Computed values

orthorhombic Pt<sub>3</sub>AlNi<sub>4</sub> [Pmm2]
functional: MACE-MPA-0 (machine-learned potential)
bulk modulus B<sub>0</sub>: 211 GPa

orthorhombic TaMoAuAl<sub>5</sub> [Pmm2]
functional: PBEsol
bulk modulus B<sub>0</sub>: 152 GPa

Ti2Au3 [Cmcm]
functional: EAM (force field)
bulk modulus B<sub>0</sub>: 133 GPa

tetragonal PdMn [P4/mmm]
functional: PBEsol
bulk modulus B<sub>0</sub>: 153 GPa

orthorhombic WAs [Pnma], constrained to the WP lattice
functional: CHGNet 0.3.0 (machine-learned potential)
bulk modulus B<sub>0</sub>: 419 GPa

orthorhombic Fe<sub>2</sub>AlGe [Fmm2]
functional: PET-OMat-S (machine-learned potential)
bulk modulus B<sub>0</sub>: 176 GPa

hexagonal Y<sub>3</sub>CuAg<sub>2</sub>Ga<sub>3</sub> [P-62m]
functional: PET-MAD-S 1.6 (machine-learned potential)
bulk modulus B<sub>0</sub>: 80 GPa

TiSe [P-6m2]
functional: r2SCAN
bulk modulus B<sub>0</sub>: 124 GPa

monoclinic ordered AlP<sub>0.6</sub>As<sub>0.4</sub> [C2]
functional: PBEsol
bulk modulus B<sub>0</sub>: 81 GPa

rock-salt LaS [Fm-3m], on the lattice of ThS
functional: r2SCAN
bulk modulus B<sub>0</sub>: 121 GPa
observed: unstrained LaS (Fm-3m): bulk modulus 89 GPa (powder, synchrotron X-ray diffraction in a diamond anvil cell)

tetragonal ordered BaMg<sub>0.75</sub>Zn<sub>0.25</sub> [P4/mmm]
functional: LDA
bulk modulus B<sub>0</sub>: 21 GPa

UPtAs2 [P4/nmm]
functional: PET-OMat-S (machine-learned potential)
bulk modulus B<sub>0</sub>: 118 GPa

cubic lead monoxide (PbO) [Fm-3m]
functional: LDA
bulk modulus B<sub>0</sub>: 110 GPa
observed: PbO (massicot, Pbcm): bulk modulus 22.7 GPa (single crystal, isothermal, single-crystal XRD compression)

cubic TaZn<sub>2</sub> [Fd-3m]
functional: HSE06
bulk modulus B<sub>0</sub>: 159 GPa

triclinic C<sub>4</sub>H<sub>20</sub>B<sub>4</sub>I<sub>2</sub>N<sub>2</sub>O<sub>6</sub> [P-1], 3 GPa
functional: MACE-MPA-0+D3(BJ) (machine-learned potential)
bulk modulus B<sub>0</sub>: 26 GPa

wurtzite SiGe [P63mc]
functional: LDA
bulk modulus B<sub>0</sub>: 86 GPa

orthorhombic Zr<sub>2</sub>PdPtGe<sub>2</sub> [Pmc2<sub>1</sub>]
functional: MACE-MPA-0 (machine-learned potential)
bulk modulus B<sub>0</sub>: 162 GPa

tetragonal AlTi<sub>4</sub>Mo<sub>5</sub> [P4/mmm]
functional: PET-OMAD-S (machine-learned potential)
bulk modulus B<sub>0</sub>: 162 GPa

rhombohedral In<sub>4</sub>BNP<sub>4</sub> [R3m]
functional: MACE-MPA-0 (machine-learned potential)
bulk modulus B<sub>0</sub>: 77 GPa

tetragonal BaRuAs [P4/nmm]
functional: rVV10
bulk modulus B<sub>0</sub>: 32 GPa

WCo4Pt [F-43m]
functional: MACE-MPA-0 (machine-learned potential)
bulk modulus B<sub>0</sub>: 266 GPa

cubic MgZr<sub>3</sub>N<sub>4</sub> [Pm-3m]
functional: r2SCAN
remark: doubtful
bulk modulus B<sub>0</sub>: 244 GPa

hexagonal Ti<sub>6</sub>PtAl<sub>2</sub> [P-62m]
functional: MACE-MPA-0 (machine-learned potential)
bulk modulus B<sub>0</sub>: 134 GPa

Zr2FeSi3 [P63/mmc]
functional: r2SCAN
bulk modulus B<sub>0</sub>: 176 GPa

tetragonal SrCdW<sub>2</sub>O<sub>8</sub> [I-4]
functional: PET-MAD-S 1.6 (machine-learned potential)
bulk modulus B<sub>0</sub>: 90 GPa

Cd5Cu3 [I4mm]
functional: PET-MAD-S 1.6 (machine-learned potential)
bulk modulus B<sub>0</sub>: 79 GPa

Ag7In [Pmmm], on the lattice of Ag7Al
functional: PET-OMAD-S (machine-learned potential)
bulk modulus B<sub>0</sub>: 133 GPa

Nb12As3P [Fm-3]
functional: PET-MAD-S 1.6 (machine-learned potential)
bulk modulus B<sub>0</sub>: 149 GPa

tetragonal Ta<sub>3</sub>Fe<sub>2</sub>Au [P4/mmm]
functional: PET-OMat-S (machine-learned potential)
bulk modulus B<sub>0</sub>: 206 GPa

HfRu2Cu [P4/mmm]
functional: PBEsol
bulk modulus B<sub>0</sub>: 227 GPa

cubic perovskite KYbF<sub>3</sub> [Pm-3m]
functional: PBEsol
bulk modulus B<sub>0</sub>: 67 GPa

trigonal antimony(III) bromide (SbBr<sub>3</sub>) [P-31m]
functional: rVV10
bulk modulus B<sub>0</sub>: 14 GPa